[r²SCAN] NaO [P63/mmc]: average volume per atom = 12.2 A^3/atom [lab value: NaO (P-62m): volume = 12.48 Å³/atom (diffraction)]
[r²SCAN] Zr6C3O2 [C2/m], neutral O vacancy, 33-atom cell: mean density of states in a window of roughly ±0.4 eV centred on E_F = 0.321 states/eV per atom